K2TaNbO6 [R3m] by DFT (PBE) => volume 13 Å³ per atom
Fe3Co4Pt [I4/mmm] by EAM (force field) (remark: doubtful: it relaxed to a cell whose proportions differ from the given one's by over 8%) => volume 11 Å³ per atom
LuSiGeNbO8 [I-4m2] by rVV10 => volume 12 Å³ per atom
Ag2Nb3S6Te [No. 38], (001) biaxial strain, ε = +1.5% by r2SCAN meta-GGA => volume 20 Å³ per atom
TiIn3N4 [No. 221] by GFN1-xTB (tight binding) => volume 12 Å³ per atom
Au5Cu3Sn8 [No. 164] by DFT (PBEsol) => volume 21 Å³ per atom
ScInGa2O6 [No. 8], (001) biaxial strain, ε = +3% by DFT (PBEsol) => volume 12 Å³ per atom
WC-type NbN, at p = 6 GPa by AM05 => volume 11 Å³ per atom; vs expt.: NbN (P-6m2) at ambient pressure: volume 10.44 Å³/atom (diffraction)
antifluorite Mg2Ge [Fm-3m], at 1 GPa by r2SCAN meta-GGA => volume 21 Å³ per atom
Ba2ZrSi2O8 [No. 100], (001) biaxial strain, ε = -1.5% by DFT (PBE) => volume 16 Å³ per atom
Ba2ZrTiO6 [No. 99] by PET-MAD-S 1.6 (machine-learned potential) => volume 14 Å³ per atom
TaNbV2N4 [Pm] by PET-OMat-S (machine-learned potential) => volume 10 Å³ per atom
Al2InN3 [No. 71] by PET-OMat-S+D3(BJ) (machine-learned potential) => volume 10 Å³ per atom
Cd5Sn [No. 155], (0001) biaxial strain, ε = -1% by PET-OMat-S (machine-learned potential) => volume 24 Å³ per atom
SrTiO3 [No. 194], [1-100] axis strained uniaxially by -1% by MACE-MPA-0+D3(BJ) (machine-learned potential) => volume 12 Å³ per atom; vs expt.: unstrained SrTiO3 (Pm-3m): volume 11.91 Å³/atom (diffraction)
MgTi [No. 166] by DFT (PBEsol) => volume 19 Å³ per atom
Ni2Ge [No. 194], [0001] axis strained uniaxially by +1% by PET-OMAD-S (machine-learned potential) => volume 11 Å³ per atom
SnGeSe4 [No. 164] by rev-vdW-DF2 => volume 24 Å³ per atom
HfGeSiO6 [No. 3] by SCAN => volume 18 Å³ per atom
Pd2GeSi [No. 31] by MACE-MPA-0 (machine-learned potential) => volume 16 Å³ per atom
CuSn3O4 [No. 99], (001) biaxial strain, ε = +2% by r²SCAN+rVV10 => volume 17 Å³ per atom
Pb3SeO6 [No. 63] by r²SCAN+rVV10 => volume 19 Å³ per atom
TaNb4CrN6 [P3m1], -0.8% uniaxial strain along [11-20] by r2SCAN meta-GGA => volume 10 Å³ per atom
W2MoO9 [Cmmm], -0.8% biaxial strain in the (001) plane by PW91 => volume 15 Å³ per atom
Hf3ZrO8 [No. 38], [010] axis strained uniaxially by -2.4% by PET-OMAD-S (machine-learned potential) => volume 11 Å³ per atom
HfZr3O8 [No. 115] by PW91 => volume 15 Å³ per atom
CuCo2Ge2 [Pmma], +1.6% biaxial strain in the (100) plane by MACE-MPA-0 (machine-learned potential) => volume 13 Å³ per atom
Si5Ge3 [No. 215], (111) biaxial strain, ε = +2.4% by MACE-MPA-0 (machine-learned potential) => volume 22 Å³ per atom
Pb2ScTaS6 [C2/m] by SevenNet-l3i5 (machine-learned potential) => volume 23 Å³ per atom
Mn2Pd3Ni3 [No. 115] by DFT (PBE) => volume 13 Å³ per atom
Sr2NbTiO6 [No. 123] by SevenNet-l3i5 (machine-learned potential) => volume 13 Å³ per atom
NaLaTi2O6 [No. 121], (001) biaxial strain, ε = +2.4% by MS2 => volume 12 Å³ per atom